How well do first-principles methods describe C6H5Cl2N (P21/c)?

### Volume
| source | value | notes |
|---|---|---|
| r2SCAN+rVV10 | 11.27 Å³/atom | calculated |
| expt. | 11.76 Å³/atom | 120 K, diffraction |
| expt. | 12.62 Å³/atom | 293 K, diffraction |